DFT results

Crystal; Symmetry; Case; Theory; Result; measured
LiSrP; P63/mmc; -; RPA on RPBE's orbitals, for r2SCAN's lowest face; RPA surface energy 0.78 J/m^2; -
Ti2MgO4; R3m; -; DFT-r2SCAN; "crystallographic density Dx 4.01 g cm⁻³; signed distance to the hull of all other phases (positive above) 20 meV/atom; atomisation energy per atom 6.30 eV atom⁻¹; N(EF) 0.33 per eV per atom"; Ti2MgO4 (spinel, Fd-3m): density 4.05 g/cm³ (pycnometry)
SbPO5H; P-1; -; DFT-r2SCAN; volume per atom 12.4 Å³/atom; -
Bi8Pd7NbY8; F-43m; -; DFT-r2SCAN; theoretical band-gap energy 0.00 eV; -
Pd8Al21; I41/a; -; DFT-r2SCAN; "shear modulus μ 60 GPa; Young's modulus of elasticity 156 GPa"; -
InMg2AgS4; Cmmm; -; r2SCAN+rVV10; heat of formation -1.10 eV atom⁻¹; -
WRu2Si; I4/mmm; -; DFT-r2SCAN; total magnetic moment per atom 0.38 μ_B/atom; -
silver(II) triflate (AgC2S2O6F6); P-1; neutral O vacancy; r2SCAN+rVV10; change in net magnetic moment per vacancy 0.00 Bohr magnetons; -
Nb2Fe3Mn3Li4O16; P1; (120) face; DFT-r2SCAN; CH4 adsorption energy ΔE_ads in the molecular state from r2SCAN -0.15 eV; -
Mn7As10O18Cl8; P-1; -; r2SCAN+U+rVV10; bulk modulus B0 28 GPa; -
vanadium disulfide (VS2); P63/mmc; -; r2SCAN+rVV10; area-normalized exfoliation energy 22.11 meV/Å²; -
Ir2LaGe2; P4/nmm; -; r2SCAN+rVV10; heat of formation -0.87 eV atom⁻¹; -
HfMgSc2; P-6m2; -; DFT-r2SCAN; "crystallographic density Dx 5.08 g cm⁻³; signed distance to the hull of all other phases (positive above) 55 meV/atom; atomisation energy per atom 4.00 eV atom⁻¹; N(EF) 1.09 per eV per atom"; -
Zr2Ca3O7; Cmc21; (100) face; DFT-r2SCAN; ionization potential (IP) 4.93 eV; -
Be2CaN2; P-3m1; -; DFT-r2SCAN; volume per atom 9.1 Å³/atom; Be2CaN2 (I4/mcm): volume 10.64 Å³/atom (diffraction)
ordered GaAs0.25P0.75; Amm2; -; r2SCAN+rVV10; heat of formation -0.49 eV atom⁻¹; -
AlW2Si3; P3112; -; r2SCAN+rVV10; bulk modulus B0 225 GPa; -
Pd5Se4; I4/m; -; DFT-r2SCAN; theoretical band-gap energy 0.00 eV; -
Ba7Cu16ScO16; I-42m; -; r2SCANh; heat of formation -1.51 eV atom⁻¹; -
smirnite (Bi2O5Te); -; -; r2SCAN+rVV10; "self-trapped electron level depth 0.79 eV; electron self-trapping energy 0.02 eV; Bi-centered electron polaron level depth 0.00 eV"; -
AlLu3O6; R-3; -; DFT-r2SCAN; "crystallographic density Dx 8.71 g cm⁻³; signed distance to the hull of all other phases (positive above) 33 meV/atom; atomisation energy per atom 7.07 eV atom⁻¹"; -
Ag24P7NSe32; Cm; -; r2SCANh; theoretical band-gap energy 0.96 eV; -
Ni3S4; Fd-3m; (100) surface; the study of adsorption in HSE06+D4 (starting from r2SCAN's structures); "adsorption energy ΔE_H calculated with HSE06+D4 -0.59 eV; HSE06-D4 adsorption energy of CO -0.23 eV; HSE06-D4 adsorption energy of H relative to that of CO -0.36 eV"; -
Rh3Ca2Si5; Ibam; (010) face; DFT-r2SCAN; work function 3.94 eV; -